First-principles data

tetragonal PbLaScO$_{4}$ in I4mm, tetragonal by r2SCAN → calculated lowest direct band-gap energy E$_{dir}$ 2.458 eV
monoclinic AsAl$_{2}$BN$_{4}$ in Pm, monoclinic by PBEsol → calculated lowest direct band-gap energy E$_{dir}$ 2.352 eV
LiAlO2 in P41212 by mBJ → calculated lowest direct band-gap energy E$_{dir}$ 6.929 eV
orthorhombic InGa$_{2}$P$_{3}$ in Imm2, orthorhombic, +2% biaxial strain in the (001) plane by HSE06@PBE → calculated lowest direct band-gap energy E$_{dir}$ 1.883 eV
orthorhombic Y$_{2}$AlN$_{3}$ in Immm, orthorhombic by PBEsol → calculated lowest direct band-gap energy E$_{dir}$ 1.057 eV
orthorhombic strontium titanium trioxide in Amm2, orthorhombic by PBEsol → calculated lowest direct band-gap energy E$_{dir}$ 2.260 eV [experiment: SrTiO3 (cubic perovskite, Pm-3m): smallest direct gap = 3.77 eV (single crystal, 300 K, spectroscopic ellipsometry)]
monoclinic BST 50/50 in Pm, monoclinic, at 2 GPa by PBE0 → calculated lowest direct band-gap energy E$_{dir}$ 4.747 eV [experiment: BaSrTi2O6 (alloy, Pm-3m): smallest direct gap = 3.96 eV (film, optical transmittance)]
rhombohedral In$_{2}$GaAl$_{2}$P$_{5}$ in R3m, rhombohedral by HSE06+D3(BJ) → calculated lowest direct band-gap energy E$_{dir}$ 1.990 eV
trigonal Cd$_{2}$ZnS$_{2}$Se in P3m1, trigonal, +6.75% shear strain between [0001] and [1-100] by HSE06@PBE → calculated lowest direct band-gap energy E$_{dir}$ 1.409 eV
monoclinic Ge$_{4}$SeS$_{3}$ in Pm, monoclinic by LDA (VWN) → calculated lowest direct band-gap energy E$_{dir}$ 1.085 eV
tetragonal NaLaPb$_{2}$O$_{6}$ in I-42m, tetragonal by HSE06@PBE → calculated lowest direct band-gap energy E$_{dir}$ 0.592 eV
HfZrO4 in I41/a by PBE0@PBE → calculated lowest direct band-gap energy E$_{dir}$ 6.985 eV
zinc-blende ZnO by GW (G0W0 from PBE) → calculated lowest direct band-gap energy E$_{dir}$ 1.722 eV [experiment: band gap = 3.27 eV (zinc blende)]
cubic SnSiO$_{4}$ in F-43m, cubic by HSE06@PBE → calculated lowest direct band-gap energy E$_{dir}$ 4.899 eV
tetragonal Ba$_{2}$PbWO$_{6}$ in I4/m, tetragonal by r2SCAN → calculated lowest direct band-gap energy E$_{dir}$ 2.239 eV
ScGa2In3N6 in C2/m, +2% uniaxial strain along [001] by mBJ → calculated lowest direct band-gap energy E$_{dir}$ 2.404 eV
trigonal Mo$_{2}$S$_{2}$SeTe in P3m1, trigonal, +0.5% biaxial strain in the (0001) plane by PBE0 → calculated lowest direct band-gap energy E$_{dir}$ 2.215 eV
Y2InN3 in Immm by HSE03 → calculated lowest direct band-gap energy E$_{dir}$ 2.575 eV
trigonal Zn$_{3}$SeTe$_{2}$ in P3m1, trigonal, +1% biaxial strain in the (0001) plane by PBEsol → calculated lowest direct band-gap energy E$_{dir}$ 0.657 eV
monoclinic Mg$_{2}$GeSnN$_{4}$ in Pc, monoclinic, +2% biaxial strain in the (001) plane by PBE+D3(BJ) → calculated lowest direct band-gap energy E$_{dir}$ 1.533 eV
rock-salt caesium bromide by PBE0@PBE → calculated lowest direct band-gap energy E$_{dir}$ 6.337 eV [experiment: CsBr (Pm-3m): band gap = 7.3 eV]
rhombohedral InAlMgO$_{4}$ in R3m, rhombohedral, +4.5% shear strain between [11-20] and [0001] by HSE06+D4 → calculated lowest direct band-gap energy E$_{dir}$ 4.219 eV
orthorhombic MgZnO$_{2}$ in Pmma, orthorhombic, -1% biaxial strain in the (100) plane by HSE06@PBE → calculated lowest direct band-gap energy E$_{dir}$ 4.059 eV [experiment: MgZnO2 (alloy, P63mc): band gap = 4.5 eV (film)]
trigonal GaAl$_{5}$P$_{3}$As$_{3}$ in P3m1, trigonal, +1% biaxial strain in the (0001) plane by r2SCAN → calculated lowest direct band-gap energy E$_{dir}$ 1.867 eV
Hf2SiN4 in Fd-3m by r2SCAN0 → calculated lowest direct band-gap energy E$_{dir}$ 1.014 eV
rock-salt lead monotelluride in Fm-3m, cubic, -1.2% uniaxial strain along [001] by GW (G0W0 from PBE) → calculated lowest direct band-gap energy E$_{dir}$ 1.019 eV [experiment: unstrained PbTe (rocksalt, Fm-3m): smallest direct gap = 0.32 eV (300 K, direct)]
GaInO3 in R3c by GW (G0W0 from PBEsol) → calculated lowest direct band-gap energy E$_{dir}$ 3.212 eV [experiment: GaInO3 (β-Ga2O3 type, C2/m): band gap = 3.3 eV (approximate)]
K2Na2OI2 in I4/mmm by PBEsol → calculated lowest direct band-gap energy E$_{dir}$ 1.431 eV
Cu2O in Pn-3m, +3% biaxial strain in the (001) plane by GW (G0W0 from LDA) → calculated lowest direct band-gap energy E$_{dir}$ 1.168 eV [experiment: unstrained Cu2O (Pn-3m): band gap = 2.16 eV]
AlBN2 in Pm, +2.4% biaxial strain in the (001) plane, other dimensions held by HSE06@PBE → calculated lowest direct band-gap energy E$_{dir}$ 4.395 eV
MoTe2, sheet, +1% biaxial strain in its plane by HSE06 → calculated lowest direct band-gap energy E$_{dir}$ 1.458 eV
InAlO3 in R-3c by HSEsol → calculated lowest direct band-gap energy E$_{dir}$ 3.654 eV